PBE run on γ′-TiCo3 finished: volume = 11.7 Å³ per atom; vs measured: volume 11.38 Å³/atom (diffraction)
PBE+U run on Rb3PdMnO4 (Cmcm) finished: largest spin moment on one atom = 3.790 μB
AM05 run on Ti2PdZn (P4/mmm, no. 123), -1% biaxial strain in the (001) plane finished: density of states within about 0.2 eV of the Fermi level = 1.037 states/eV per atom, mean Fermi velocity = 2.606 10⁵ m/s
PBEsol run on InGaP2 (R3m, no. 160), on the lattice of InGaAs2 (remark: doubtful: the gap is so narrow that the bands may be crossed or inverted) finished: calculated band gap = 0.11 eV; vs measured: unstrained Ga0.5In0.5P (CuPt-ordered, R3m): band gap 1.85 eV (298 K, ordered alloy, smallest gap observed)
r2SCAN run on Hf3ZrTiN5 (Imm2, no. 44), +1.5% biaxial strain in the (001) plane finished: density of states within about 0.2 eV of the Fermi level = 0.338 states/eV per atom, energy relative to the unstrained cell = 8.248 meV/atom, mean in-plane stress, positive in tension = 7.766 GPa
PBE+D3(BJ) run on HgInAlTe4 (I-4, no. 82) (remark: doubtful: it includes the strain energy of another functional's geometry) finished: formation energy = -0.28 eV per atom
EAM (force field) run on nickel monoaluminide (P4/mmm, no. 123), on the lattice of TiAl (remark: without LO-TO splitting) finished: highest zone-center phonon = 162 cm⁻¹
PBE run on HZO (P-4m2, no. 115), +1% uniaxial strain along [110] finished: electron effective mass = 0.87 electron masses
vdW-DF-cx run on WSeTe (P-6m2), +3% biaxial strain in the (0001) plane, other dimensions held (remark: doubtful: the gap is so narrow that the bands may be inverted) finished: electron effective mass = 0.46 electron masses
rev-vdW-DF2 run on TiMoSSe3 (P3m1, no. 156), on the lattice of WMoSSe3 finished: mean distance to the nearest neighbour = 2.494 Å, mean distance from the Ti site to its 6 nearest neighbours = 2.527 Å
PBEsol run on Sc3Y2N5 (R-3m, no. 166) (remark: without LO-TO splitting) finished: highest zone-center phonon = 603 cm⁻¹
PBEsol run on CoNi5O6 (P-3m1, no. 164), +2.4% biaxial strain in the (0001) plane finished: density of states within about 0.4 eV of the Fermi level = 0.327 states/eV per atom, spin polarisation near the Fermi level = -64.95 %, largest spin moment on one atom = 2.338 μB, energy relative to the unstrained cell = 6.640 meV/atom, mean in-plane stress, positive in tension = 5.285 GPa
GW (G₀W₀@PBE) run on 3R-tungsten disulphide (R3m, no. 160) finished: calculated band gap = 1.28 eV; vs measured: optical gap 2.07 eV (3R)
PBE run on Re3Te2Se2Br, atomically thin sheet, +0.5% biaxial strain in its plane finished: mean distance to the nearest neighbour = 2.577 Å, height between the outermost atoms = 8.336 Å, shortest distance from Br to its first shell of neighbours = 2.533 Å, longest distance from Br to its first shell of neighbours = 2.533 Å
rev-vdW-DF2 run on tetradymite-type Sb2SeTe2 (R-3m) finished: lattice constant a = 4.229 Å, lattice constant c = 29.85 Å, density = 6.225 g/cm³, mean distance to the nearest neighbour = 3.011 Å; vs measured: a = 4.188, c = 29.937 Å (302 K, diffraction)
vdW-DF-cx run on CoAgP4 (P2_1/c, no. 14) finished: volume = 15.0 Å³ per atom
PET-OMat-S (machine-learned potential) run on CoCuBC (Amm2) finished: bulk modulus = 205 GPa
SCAN run on MoRe3 (P-6m2) (remark: doubtful: it includes the strain energy of another functional's geometry) finished: energy relative to the Pmm2 structure = -7.62 meV/atom
PBEsol run on HfMoSi (Pnma, no. 62), +3% biaxial strain in the (001) plane finished: longest distance from Si to its first shell of neighbours = 2.865 Å, strain normal to the (001) plane = -1.842 %
SevenNet-0+D3(BJ) (machine-learned potential) run on Sc3AlN4 (P-43m, no. 215), -0.75% uniaxial strain along [110] finished: energy relative to the unstrained cell = 0.356 meV/atom, uniaxial stress, positive in tension = -1.167 GPa
SevenNet-0 (machine-learned potential) run on BaMnAu2 (P4/mmm) finished: shear modulus (Hill average) = 10.80 GPa, Young's modulus (Hill average) = 30.25 GPa, elastic constant C11 = 62.10 GPa, elastic constant C12 = 35.49 GPa, elastic constant C13 = 44.75 GPa, elastic constant C33 = 97.46 GPa
MACE-MPA-0 (machine-learned potential) run on FeAg (R-3m, no. 166), +1.6% biaxial strain in the (10-10) plane finished: energy relative to the unstrained cell = 3.775 meV/atom, mean in-plane stress, positive in tension = 2.416 GPa
r2SCAN run on CuCdSe2 (R3m, no. 160), on the lattice of CuZnSe2 finished: mean distance to the nearest neighbour = 2.362 Å, mean distance from the Cd site to its 4 nearest neighbours = 2.525 Å
PBEsol run on Ag4PdNiSn2 (Pm, no. 6), +3% biaxial strain in the (001) plane, other dimensions held finished: mean distance to the nearest neighbour = 2.839 Å, shortest distance from Sn to its first shell of neighbours = 2.795 Å, longest distance from Sn to its first shell of neighbours = 3.043 Å
SevenNet-0 (machine-learned potential) run on W3VSi5 (Imm2) finished: lowest optical phonon at the zone centre (negative if imaginary) = 57.71 cm⁻¹
rev-vdW-DF2 run on MoReS3Se (Pmm2), -1.6% biaxial strain in the (010) plane finished: longest distance from Se to its first shell of neighbours = 2.547 Å, strain normal to the (010) plane = 1.105 %
r2SCAN run on Ga2O3 (Pna21), on the lattice of Al2O3 finished: mean distance to the nearest neighbour = 1.813 Å, mean distance from the Ga site to its first shell of neighbours = 1.907 Å
PBE run on ZrSiGe2 (Cm) finished: mean distance from the Zr site to its 4 nearest neighbours = 2.782 Å
PBEsol run on Sr2HfMnO6 (P4/mmm, no. 123), -2% uniaxial strain along [001] (remark: not the ground state) finished: largest spin moment on one atom = 2.772 μB
PBE run on Ca2ZrPbO6 (P4/mmm, no. 123) finished: density = 5.374 g/cm³, mean distance to the nearest neighbour = 2.248 Å, lattice constant a = 5.908 Å, lattice constant c = 4.202 Å, mean distance from the Ca site to its 12 nearest neighbours = 2.960 Å
PBE run on CoAgC2 (Amm2, no. 38) finished: density = 7.274 g/cm³, mean distance to the nearest neighbour = 1.754 Å, lattice constant a = 2.553 Å, lattice constant b = 4.560 Å, lattice constant c = 7.485 Å, mean distance from the Ag site to its first shell of neighbours = 2.204 Å
LDA run on NbW2MoC4 (Cmm2, no. 35) finished: formation energy = -0.27 eV per atom